Task: estimate the PBEsol result for K2AgVSe4 [Fddd].
Answer: lattice parameter along the a axis 5.871 Å, unit-cell parameter b 13.14 Å, lattice constant c 22.82 Å, density ρ 4.172 g/cm3 and mean nearest-neighbour distance 2.592 Å
When it is measured, a = 5.972, b = 13.302, c = 23.099 Å (diffraction, on the paper's own axes).

Q: What does PBEsol give for Sr₂Sn₂O₅Te [I422, tetragonal] (at 2 GPa) (remark: doubtful)?
A: The lattice parameter along the a axis is 5.833 Å, the lattice constant c is 9.487 Å, the mean nearest-neighbour distance is 2.318 Å and the ⟨d_NN⟩ (Sn site, 5-fold coordination) is 2.130 Å.

Q: What does PBEsol give for Mo₅RuAl₂ [P4̄m2, tetragonal] (+1.6% biaxial strain in the (110) plane)?
A: The lattice parameter along the a axis is 4.901 Å, the lattice constant c is 4.995 Å, the density ρ is 8.790 g/cm3, the mean nearest-neighbour distance is 2.523 Å, the minimum first-shell distance around Al is 2.717 Å and the d_max from Al to its first coordination shell is 2.797 Å.

Task: estimate the r2SCAN result for YTaAg₃Ga₃ [P4̄m2, tetragonal] (+0.5% biaxial strain in the (110) plane).
Answer: lattice parameter along the a axis 4.339 Å, lattice constant c 7.859 Å, density ρ 9.007 g/cm3, mean nearest-neighbour distance 2.845 Å, minimum first-shell distance around Y 3.006 Å and d_max from Y to its first coordination shell 3.106 Å

Task: estimate the PBEsol result for Zn₃STe₂ [C222, orthorhombic].
Answer: lattice parameter along the a axis 5.833 Å, unit-cell parameter b 17.43 Å, lattice constant c 5.819 Å, density ρ 5.426 g/cm3, mean nearest-neighbour distance 2.448 Å and minimum first-shell distance around Zn 2.372 Å

Q: What does PBEsol give for MgHf₂O₅ [Cmcm, orthorhombic] (-1% biaxial strain in the (010) plane)?
A: The lattice parameter along the a axis is 3.896 Å, the unit-cell parameter b is 10.34 Å, the lattice constant c is 10.26 Å, the density ρ is 7.418 g/cm3, the mean nearest-neighbour distance is 2.005 Å and the minimum first-shell distance around Hf is 1.968 Å.

Task: estimate the PBE result for HfMoTiN₃ [Imm2, orthorhombic] (+3% biaxial strain in the (001) plane).
Answer: lattice parameter along the a axis 3.174 Å, unit-cell parameter b 4.501 Å, lattice constant c 9.156 Å, density ρ 9.251 g/cm3, mean nearest-neighbour distance 2.172 Å and minimum first-shell distance around Mo 2.186 Å

Task: estimate the PBE result for In₄Ga₄Se₆TeS [Amm2, orthorhombic] (+1% uniaxial strain along [010]).
Answer: lattice parameter along the a axis 6.423 Å, unit-cell parameter b 11.72 Å, lattice constant c 11.59 Å, density ρ 5.223 g/cm3, mean nearest-neighbour distance 2.630 Å and minimum first-shell distance around S 2.332 Å

Task: estimate the PBEsol result for In₅AlP₅As [P3m1, trigonal] (+1.6% uniaxial strain along [1-100]).
Answer: lattice parameter along the a axis 4.175 Å, lattice constant c 20.19 Å, density ρ 4.577 g/cm3, mean nearest-neighbour distance 2.509 Å, minimum first-shell distance around In 2.539 Å and d_max from In to its first coordination shell 2.622 Å

Q: What does PBEsol give for Ta5MoC3N3 [P3m1]?
A: The lattice parameter along the a axis is 2.981 Å, the lattice constant c is 16.40 Å, the density ρ is 14.19 g/cm3, the mean nearest-neighbour distance is 2.183 Å, the minimum first-shell distance around Ta is 2.173 Å and the d_max from Ta to its first coordination shell is 2.240 Å.

Q: What does PBE give for Ba₂BiNbO₆ [Amm2, orthorhombic]?
A: The lattice parameter along the a axis is 8.348 Å, the unit-cell parameter b is 6.409 Å, the lattice constant c is 6.572 Å, the density ρ is 6.352 g/cm3 and the mean nearest-neighbour distance is 2.163 Å.

Q: What does PBEsol give for La2RuAlO6 [P4/mmm] (at 12 GPa)?
A: The lattice parameter along the a axis is 3.789 Å, the lattice constant c is 7.573 Å, the density ρ is 7.665 g/cm3, the mean nearest-neighbour distance is 2.025 Å, the minimum first-shell distance around Al is 1.818 Å and the d_max from Al to its first coordination shell is 1.895 Å.

Q: What does PBEsol give for GaAlP₂ [Cm, monoclinic] (+0.8% biaxial strain in the (001) plane)?
A: The lattice parameter along the a axis is 12.89 Å, the unit-cell parameter b is 3.891 Å, the lattice constant c is 6.644 Å, the density ρ is 3.215 g/cm3, the mean nearest-neighbour distance is 2.366 Å and the minimum first-shell distance around Ga is 2.362 Å.

Task: estimate the r2SCAN result for rock-salt lithium chloride (+2% uniaxial strain along [111]).
Answer: lattice parameter along the a axis 5.139 Å, density ρ 2.075 g/cm3 and strain averaged over the two transverse directions -0.375 %
In the lab, unstrained LiCl (Fm-3m) shows a density of 2.07 g/cm³ (theoretical density). In the lab, unstrained LiCl (rock-salt (B1), Fm-3m) shows a = 5.13 Å (298 K).

Q: What does PBEsol give for Fe2Co3Ni3 [Fmmm] (-1.5% uniaxial strain along [010])?
A: The lattice parameter along the a axis is 6.982 Å, the unit-cell parameter b is 6.870 Å, the lattice constant c is 7.039 Å, the density ρ is 9.140 g/cm3, the mean nearest-neighbour distance is 2.449 Å and the minimum first-shell distance around Fe is 2.449 Å.

Q: What does LDA give for PtNi₃Si₄ [R3, rhombohedral]?
A: The lattice parameter along the a axis is 6.470 Å, the lattice constant c is 7.832 Å, the density ρ is 8.484 g/cm3, the mean nearest-neighbour distance is 2.345 Å, the minimum first-shell distance around Ni is 2.323 Å and the d_max from Ni to its first coordination shell is 2.890 Å.

Task: estimate the r2SCAN result for Mg3Y2As4 [P-43m].
Answer: lattice parameter along the a axis 6.385 Å, density ρ 3.512 g/cm3 and mean nearest-neighbour distance 2.731 Å

Task: estimate the PBEsol result for MnAu₂ [I4/mmm, tetragonal].
Answer: lattice parameter along the a axis 3.333 Å, lattice constant c 8.630 Å, density ρ 15.55 g/cm3 and mean nearest-neighbour distance 2.735 Å
In experiments on it, a = 3.37 Å and the density is 15.33 g/cm³ (body-centred tetragonal, powder, Debye-Scherrer X-ray diffraction).

Q: What does PBEsol give for PbGe₅ [P2₁, monoclinic]?
A: The lattice parameter along the a axis is 6.048 Å, the unit-cell parameter b is 6.075 Å, the lattice constant c is 7.392 Å, the density ρ is 6.975 g/cm3, the mean nearest-neighbour distance is 2.536 Å and the conventional unit-cell parameter β is 90.63 deg.

Q: What does PBE give for ScInAl₄N₆ [Cm, monoclinic] (-3% biaxial strain in the (001) plane)?
A: The lattice parameter along the a axis is 5.491 Å, the unit-cell parameter b is 9.551 Å, the lattice constant c is 5.268 Å, the density ρ is 4.228 g/cm3, the mean nearest-neighbour distance is 1.913 Å and the minimum first-shell distance around N is 1.871 Å.

Task: estimate the PBEsol result for Sr₂HfSnO₆ [I4/m, tetragonal] (-1.5% biaxial strain in the (001) plane).
Answer: lattice parameter along the a axis 5.613 Å, lattice constant c 8.299 Å, density ρ 7.221 g/cm3, mean nearest-neighbour distance 2.150 Å, minimum first-shell distance around O 2.035 Å and d_max from O to its first coordination shell 2.082 Å

Q: What does r²SCAN+D3(BJ) give for TiSnS₄ [Cm, monoclinic]?
A: The lattice parameter along the a axis is 24.15 Å, the unit-cell parameter b is 3.531 Å, the lattice constant c is 6.229 Å, the density ρ is 3.815 g/cm3, the mean nearest-neighbour distance is 2.466 Å and the conventional unit-cell parameter β is 104.9 deg.

Q: What does rev-vdW-DF2 give for SeBr [Aea2] (at 8 GPa)?
A: The lattice parameter along the a axis is 14.02 Å, the unit-cell parameter b is 5.650 Å, the density ρ is 5.891 g/cm3, the mean nearest-neighbour distance is 2.443 Å, the minimum first-shell distance around Br is 2.500 Å and the d_max from Br to its first coordination shell is 2.500 Å.
In the lab, SeBr (Aea2) shows a = 14.069, b = 6.744, c = 5.309 Å (diffraction, on the paper's own axes).

Task: estimate the PBEsol result for Sr₂TiNbO₆ [P4/mmm, tetragonal] (-0.8% biaxial strain in the (110) plane).
Answer: lattice parameter along the a axis 3.960 Å, lattice constant c 7.853 Å, density ρ 5.557 g/cm3, mean nearest-neighbour distance 2.115 Å, minimum first-shell distance around Ti 1.948 Å and d_max from Ti to its first coordination shell 1.980 Å